Calculated properties

GGA-PBE predicts that Cr2Nb2C3Sn in P63/mmc has a largest spin moment on one atom of 1.770 μB. HSE06@PBE predicts that B5NP4 in Cm (uniaxial strain ε = -3% along [010]) has a computed band gap of 1.32 eV. MACE-MPA-0 (machine-learned potential) predicts that ThRu2 in Fd-3m has a shear modulus (Hill average) of 12.66 GPa, a Young's modulus (Hill average) of 37.10 GPa, an elastic constant C11 of 193.6 GPa, an elastic constant C12 of 168.3 GPa, an elastic constant C44 of 12.67 GPa and a Poisson's ratio (Hill average) of 0.465. GGA-PBE gives YbCrMnBi2 in P3m1 (+1% biaxial strain in the (0001) plane) (remark: 4f moments left out) a density of states within about 0.2 eV of the Fermi level of 0.497 states/eV per atom, a spin polarisation near the Fermi level of -51.64 %, a largest spin moment on one atom of 3.903 μB, an energy relative to the unstrained cell of 0.823 meV/atom and a mean in-plane stress, positive in tension of 0.520 GPa. r²SCAN gives Na3As-type Na3Sb (at 8 GPa) a volume of 23.0 Å³/atom. Measurements on Na3Sb (P63/mmc) at ambient pressure find a volume of 29.48 Å³/atom (diffraction). rSCAN gives Pb2SnTiS6 in Amm2 (remark: doubtful: it includes the strain energy of another functional's geometry) a formation energy of -0.72 eV/atom. SevenNet-l3i5 (machine-learned potential) gives marcasite-type FeSe2 (remark: without LO-TO splitting) a highest zone-center phonon of 313 cm-1. WC predicts that CsAlO2 in Fd-3m has a shear modulus (Hill average) of 46.22 GPa, a Young's modulus (Hill average) of 119.9 GPa, an elastic constant C11 of 126.9 GPa, an elastic constant C12 of 84.03 GPa and an elastic constant C44 of 76.85 GPa.